Simulation summary

Formula  Symmetry  System  Theory  Volume [Å3/atom]  observed
TaZrC2  R-3m  -  DFT-PBEsol  12  -
LiNbO3-type magnesium metasilicate  -  -  DFT-PBEsol  9  MgSiO3 (Pbca): volume 10.39 Å³/atom (diffraction)
SrTiNi2P2  R3m  -  vdW-DF-cx  17  -
tetragonal Na₂Mn₂AsSb  #99  +2.4% uniaxial deformation along [110]  DFT-PBEsol  21  -